| formula | symmetry | method | result | expt. |
|---|---|---|---|---|
| barite-type potassium perchlorate | - | DFT-HSE06 | lattice parameter along the a axis 8.938 Å; unit cell dimension b 5.774 Å; lattice constant c 7.367 Å | a = 8.82 Å (oP24, on the paper's own axes) |
| Sc₅Ge₃ | P6₃/mcm, #193 | PBE0 | lattice parameter along the a axis 7.928 Å; lattice constant c 5.885 Å | a = 7.94, c = 5.88 Å (hexagonal) |
| Tl₃AsS₄ fangite | - | BEEF-vdW | lattice parameter along the a axis 9.391 Å; unit cell dimension b 11.412 Å; lattice constant c 9.489 Å | a = 8.894, b = 10.855, c = 9.079 Å (diffraction, on the paper's own axes) |
| α-pentatantalum trisilicide | I4/mcm, #140 | AM05 | lattice parameter along the a axis 6.493 Å; lattice constant c 11.801 Å | a = 6.516, c = 11.873 Å (α, Cr5B3 type) |
| hcp zinc | P6₃/mmc, #194 | DFT-PBE | lattice parameter along the a axis 2.650 Å; lattice constant c 5.005 Å | a = 2.664, c = 4.945 Å (hcp, 298 K) |
| A15 Zr₃Au | - | DFT-PBE | lattice parameter along the a axis 5.522 Å | a = 5.482 Å (A15) |
| AlB2-type chromium diboride | - | PBE0 | lattice parameter along the a axis 2.982 Å; lattice constant c 3.086 Å | a = 2.973 Å (hexagonal) |
| Mn₃B₄ | Immm, #71 | DFT-r2SCAN | lattice parameter along the a axis 2.948 Å; unit cell dimension b 3.017 Å; lattice constant c 12.829 Å | a = 2.96, b = 3.032, c = 12.86 Å (diffraction, on the paper's own axes) |
| TiAl3-type TaPd₃ | - | MS2 | lattice parameter along the a axis 3.876 Å; lattice constant c 7.954 Å | a = 3.88, c = 7.978 Å (D022) |
| BaAg₂SnS₄ | I222, #23 | BLYP | lattice parameter along the a axis 6.978 Å; unit cell dimension b 7.722 Å; lattice constant c 8.482 Å | a = 6.885, b = 7.122, c = 8.136 Å (single crystal, single-crystal X-ray diffraction, on the paper's own axes) |
| Pb4V2O4(Se2O5)(SeO3)4 | Fdd2 | DFT-r2SCAN | lattice parameter along the a axis 12.310 Å; unit cell dimension b 25.043 Å | a = 12.215, b = 25.029, c = 13.015 Å (296 K, diffraction, on the paper's own axes) |
| tetragonal cadmium diphosphide | - | HSE06+D3 | lattice parameter along the a axis 5.234 Å; lattice constant c 19.645 Å | a = 5.29, c = 19.74 Å (tetragonal, ZnP2 type) |